{"formula": "tetragonal SrVN₂", "sg": "P4/nmm, tetragonal", "xc": "DFT-r2SCAN", "theoretical density [g/cm³]": 4.97}
{"formula": "monoclinic BiMoI₄Br₂", "sg": "C2, monoclinic", "xc": "r2SCAN+rVV10", "maximum local magnetic moment [Bohr magnetons]": 2.15, "magnetization [T]": 0.00, "energy change from FM to the most stable non-FM ordering [meV per magnetic atom]": -11.2}
{"formula": "MgTi3C", "sg": "Pm-3m", "xc": "DFT-r2SCAN", "bulk elastic modulus [GPa]": 140}
{"formula": "orthorhombic Rb₂CoSe₂", "sg": "Ibam, orthorhombic", "xc": "r2SCAN+rVV10", "net magnetization [Bohr magnetons per atom]": 0.0}
{"formula": "Pd3Au2", "sg": "C2/m", "xc": "r2SCAN+rVV10", "theoretical density [g/cm³]": 15.10, "ΔE vs. competing phases [meV per atom]": 7, "cohesive energy per atom [eV/atom]": 4.27, "electronic DOS g(EF) [per eV per atom]": 1.03}
{"formula": "triclinic Hg₃ZnCl₄", "sg": "P-1, triclinic", "xc": "r2SCAN+D4", "lattice energy UL [kJ/mol]": 389.9}
{"formula": "MoSi2-type Ti₂Zn", "xc": "DFT-PBE", "theoretical density [g/cm³]": 5.45, "ΔE vs. competing phases [meV per atom]": -19, "cohesive energy per atom [eV/atom]": 4.05, "electronic DOS g(EF) [per eV per atom]": 1.08}
{"formula": "hexagonal NaReO₄", "sg": "P6₄22, hexagonal", "xc": "DFT-PBE", "net magnetization [Bohr magnetons per atom]": 0.0}
{"formula": "CrBN2", "sg": "R-3m", "xc": "DFT-r2SCAN", "cell volume per atom [Å^3/atom]": 10}
{"formula": "Mn5Cu8Sb", "sg": "Cmmm", "xc": "r2SCAN+rVV10", "cell volume per atom [Å^3/atom]": 13}
{"formula": "wurtz-stannite Li₂CdSiS₄", "measured": "density 2.88 g/cm³ (orthorhombic, X-ray density)", "xc": "DFT-r2SCAN", "theoretical density [g/cm³]": 2.84, "ΔE vs. competing phases [meV per atom]": -33, "cohesive energy per atom [eV/atom]": 3.73}
{"formula": "rhombohedral AgTa(BO₃)₂", "sg": "R-3, rhombohedral", "xc": "DFT-HSE06", "cell volume per atom [Å^3/atom]": 12}
{"formula": "rhombohedral K₃Fe₂O₈", "sg": "R-3m, rhombohedral", "xc": "DFT-r2SCAN", "E_form [eV/atom]": -1.4}
{"formula": "InS", "sg": "Pccn", "measured": "InS (Pnnm): volume 23.29 Å³/atom (diffraction)", "xc": "DFT-PBE", "cell volume per atom [Å^3/atom]": 28}
{"formula": "orthorhombic Ca₅SiAs₂", "sg": "Cmcm, orthorhombic", "xc": "DFT-r2SCAN", "E_form [eV/atom]": -1.1}
{"formula": "MgSnF6", "sg": "R-3", "xc": "r2SCAN+rVV10", "theoretical density [g/cm³]": 4.21, "ΔE vs. competing phases [meV per atom]": -87, "cohesive energy per atom [eV/atom]": 4.53}
{"formula": "hexagonal MgPb", "sg": "P-6m2, hexagonal", "xc": "DFT-r2SCAN", "cell volume per atom [Å^3/atom]": 26}
{"formula": "cubic antiperovskite Ni₃ZnN", "xc": "DFT-r2SCAN", "theoretical density [g/cm³]": 8.21, "ΔE vs. competing phases [meV per atom]": -67, "cohesive energy per atom [eV/atom]": 4.22, "electronic DOS g(EF) [per eV per atom]": 0.48}
{"formula": "tetragonal ZnCrO₄", "sg": "I-4, tetragonal", "xc": "r2SCAN+U", "cell volume per atom [Å^3/atom]": 19}
{"formula": "orthorhombic LaAcF₆", "sg": "Pmma, orthorhombic", "xc": "r2SCAN+rVV10", "cell volume per atom [Å^3/atom]": 14}
{"formula": "monoclinic Bi₂Se₃", "sg": "C2/m, monoclinic", "xc": "r2SCAN+D4", "net magnetization [Bohr magnetons per atom]": 0.0}
{"formula": "orthorhombic CePtSn", "sg": "Cmc2₁, orthorhombic", "xc": "DFT-r2SCAN", "E_form [eV/atom]": -1.1}
{"formula": "rhombohedral Ba₃TiWO₈", "sg": "R3m, rhombohedral", "xc": "DFT-r2SCAN", "E_form [eV/atom]": -3.1}
{"formula": "Pb2PtI6", "sg": "P21/c", "xc": "DFT-HSE06", "calculated minimum direct energy gap [eV]": 2.41}